Calculated properties

| crystal | space group | functional | remark | result | experiment |
|---|---|---|---|---|---|
| tetragonal bismuth oxychloride | P4/nmm | BLYP | it relaxed far from the starting structure; the highest of several in any direction | Γ-point LO phonon wavenumber 494 cm^-1 | - |
| La2Zr2O7 | Fd-3m | PBE+D3 | - | formation energy -3.6 eV atom⁻¹ | formation enthalpy = -4102 kJ/mol (powder, 298 K, high-temperature oxide melt drop solution calorimetry) |